| Crystal | Symmetry | Functional | Unit-cell edge length a [angstrom] | Calculated density [g/cm3] | avg. NN distance rNN [angstrom] | experiment |
|---|---|---|---|---|---|---|
| CsTe2O6 | Fd-3m | PBE | 10.57 | 5.437 | 2.142 | a = 10.321 Å (233 K, diffraction) |